DFT results

| Compound | Space group | Case | Functional | Remark | Result | experiment |
|---|---|---|---|---|---|---|
| β-BiI | - | uniaxial strain ∥ [100]: +0.5% | PBE+D3(BJ) | - | mean electron effective mass 0.16 m_e | BiI (C2/m): electron mass 0.15 m_e (2.6e+18 carriers per cm³, in the basal plane, Shubnikov-de Haas cyclotron mass) |
| MoReS4 | Pmma | +3% uniaxial strain along [010] | PBE | doubtful | density of states within about 0.4 eV of the Fermi level 0.460 states/eV per atom | - |
| HgCdTe2 | R3m | - | PET-OMat-S+D3(BJ) (machine-learned potential) | - | elastic constant C44 10.17 GPa; Poisson's ratio (Hill average) 0.364; longitudinal speed of sound in a polycrystal 2.859 km/s; transverse speed of sound in a polycrystal 1.323 km/s; elastic Debye temperature 135.7 K | - |
| tetragonal La2AgZnSb4 | P-4m2 | -2% biaxial strain parallel to (001) | RPBE | - | volume 27.4 Å³/atom | - |
| tetragonal CaSrHf2O6 | P4/mmm | - | mBJ | - | calculated band gap 5.14 eV | - |
| PdFe | Pm-3m | - | PBEsol | not the ground state | density of states within about 0.2 eV of the Fermi level 1.497 states/eV per atom; mean Fermi velocity 2.673 10⁵ m/s; spin polarisation near the Fermi level -84.60 %; largest spin moment on one atom 3.083 μB | PdFe (P4/mmm): ordered moment 2.9 μB (for Fe, neutron diffraction) |
| 2H delafossite GaCuO2 | - | - | vdW-DF | - | calculated band gap 0.68 eV | GaCuO2 (phase not stated): optical gap 3.6 eV (direct absorption edge, at F and L points) |
| orthorhombic Li3NiC4 | Immm | - | PET-OMat-S (machine-learned potential) | - | bulk modulus 69 GPa | - |